Computed values

formula & space group & case & functional & remark & result & measured \\
\hline
CaZrNi2Sb2 & R3m & (11-20) surface, 6.5 Å film & DFT-PBEsol & - & electron affinity 3.86 eV & - \\
TaS2 & C2/m & - & rVV10 & - & volume 20.2 Å³/atom & TaS2 (Fmm2): volume 35.06 Å³/atom (diffraction) \\
HfTiNbN3 & P3m1 & (11-20) surface, 4.6 Å film & hybrid DFT (HSE06) & - & work function 3.39 eV & - \\
ordered Mg$_{0.25}$Zn$_{0.75}$Te & - & film with its surfaces parallel to the (11-20) planes, thickness ≈ 11 Å, O substituted for the outermost Te & hybrid DFT (HSE06) & - & electron affinity 3.02 eV & - \\
monoclinic TlMoOI$_{4}$ & C2 & 2D sheet, 1-layer & rVV10 & not the ground state & ionization energy 5.72 eV & - \\
rhombohedral Al$_{4}$CuAg$_{2}$ & R3m & tin dopant on an aluminum site (SnAl) (next to 3 Ag, 6 Al and 3 Cu), on 1 of 16 sublattice sites & DFT-PBEsol & - & density of states within about 0.4 eV of the Fermi level 0.338 states/eV per atom & - \\
monoclinic Cu$_{9}$LaSr$_{2}$ & C2/m & neutral vacant copper site (VCu) (site 1 of 3), 36-atom supercell, elemental reference states & DFT (r2SCAN) & - & defect formation energy 0.74 eV & - \\
orthorhombic Al$_{4}$Ni$_{2}$Ru$_{3}$Nb & Amm2 & - & SevenNet-0 (machine-learned potential) & - & bulk modulus 198 GPa & - \\
tetragonal InAu$_{2}$Mg$_{3}$(101) surface & P4/mmm & 12.5 Å thick & DFT (LDA) & doubtful: it includes the strain energy of another functional's geometry & surface energy 1.10 J/m2 & - \\
hexagonal PdPt$_{3}$(0001) surface & P6$_{3}$/mmc & 9.3 Å thick & DFT (LDA) & - & work function 5.96 eV & - \\
tetragonal Pd$_{2}$Sc$_{2}$Ca & P4/mbm & - & DFT (r2SCAN) & - & volume 21.2 Å³/atom & - \\
hexagonal ZnMn$_{3}$C$_{2}$ & P6$_{3}$/mmc & chromium dopant on a manganese site (CrMn) (3-fold site), on 1 of 24 sublattice sites & DFT (r2SCAN) & - & substitution energy 0.04 eV & - \\
infinite-layer CuCaO$_{2}$ & - & niobium dopant on a copper site (NbCu), on 1 of 8 sublattice sites & hybrid DFT (HSE06) & - & density of states within about 0.4 eV of the Fermi level 0.113 states/eV per atom & - \\
tetragonal CrW$_{4}$V$_{5}$(101) surface & P4/mmm & 11.8 Å thick & vdW-DF-cx & doubtful: it includes the strain energy of another functional's geometry & surface energy 3.90 J/m2 & - \\
Au3Sb2 & Ibam & - & PET-OMAD-S (machine-learned potential) & - & volume 22.0 Å³/atom & - \\
orthorhombic Ga$_{2}$CuPd$_{3}$(010) surface & Ibam & 6.6 Å thick & MACE-MPA-0 (machine-learned potential) & - & surface energy 0.95 J/m2 & - \\
In$_{2}$ZnSc & - & film with its surfaces parallel to the (001) planes, ~7 Å thick ({0001} of the parent hexagonal lattice) & hybrid DFT (HSE06) & doubtful & density of states within about 0.2 eV of the Fermi level 0.491 states/eV per atom & - \\
Ba4CrCuF12 & C2/m & - & DFT-PBEsol & - & energy of formation -3.29 eV/atom & - \\
tetragonal Rh$_{4}$WMg$_{3}$ & I4/mmm & - & DFT (r2SCAN) & - & volume 14.7 Å³/atom & - \\
monoclinic CuNiZr$_{2}$(001) surface & P2$_{1}$/m & 5.9 Å thick & DFT (LDA) & - & work function 3.41 eV & - \\
hexagonal CuZr$_{6}$As$_{2}$(10-10) surface & P-62m & 12.8 Å thick & DFT (LDA) & - & work function 3.90 eV & - \\
orthorhombic Sn$_{4}$MnMg & Fmmm & neutral vacant manganese site (VMn), 24-atom supercell, elemental reference states & DFT (LDA) & doubtful: it includes the strain energy of another functional's geometry & defect formation energy 0.22 eV & - \\
tetragonal NiPdGe & P4/nmm & indium dopant on a nickel site (InNi), on 1 of 8 sublattice sites & DFT-PBEsol & - & substitution energy 2.84 eV & - \\
monoclinic Al$_{4}$Ni$_{4}$CoTi(010) surface & Cm & 8.1 Å thick & DFT (r2SCAN) & - & mean distance to the nearest neighbour 2.419 Å; distance between the film's outermost nuclei 6.345 Å; shortest distance between two atoms 2.365 Å & - \\
orthorhombic SnCsF$_{3}$ & Pnma & neutral vacant fluorine site (VF) (site 2 of 3), 40 atoms per supercell & hybrid DFT (HSE06) & - & calculated widest gap near the Fermi level 2.176 eV; calculated gap between filled and empty levels 1.659 eV; net spin moment of the cell 1 μB; largest spin moment on one atom 0.104 μB & - \\
hexagonal SnAgY(10-10) surface & P6$_{3}$mc & 16.2 Å thick & WC & doubtful: it includes the strain energy of another functional's geometry & surface energy 1.51 J/m2 & - \\
rhombohedral ordered Cd$_{0.4}$Zn$_{0.6}$Te & R3m & arsenic dopant on a tellurium site (AsTe) (site 4 of 5), on 1 of 20 sublattice sites & r2SCAN+D4 & - & substitution energy 1.41 eV & - \\
alpha-CoC$_{4}$N$_{6}$ & - & iron dopant on a cobalt site (FeCo), on 1 of 4 sublattice sites & mBEEF & - & calculated widest gap near the Fermi level 1.507 eV; calculated gap between filled and empty levels 1.507 eV & - \\
Ti4SnBiN2 & P-6m2 & - & MACE-MPA-0 (machine-learned potential) & without LO-TO splitting & top optical phonon 473 cm-1 & - \\
orthorhombic NiPuC$_{2}$ & Amm2 & sulfur dopant on a carbon site (SC), 25% S substitution & DFT (LDA) & - & density of states within about 0.4 eV of the Fermi level 1.621 states/eV per atom; spin polarisation near the Fermi level 83.33 %; net spin moment of the cell 9.803 μB; largest spin moment on one atom 4.792 μB & - \\
TlSe-type InGaSe2 & I4/mcm & (100) surface, 12.1 Å film & DFT (LDA) & - & calculated band gap 0.00 eV & - \\
U2CrN3 & Immm & - & DFT (r2SCAN) & doubtful & net moment 0.34 μB/atom & - \\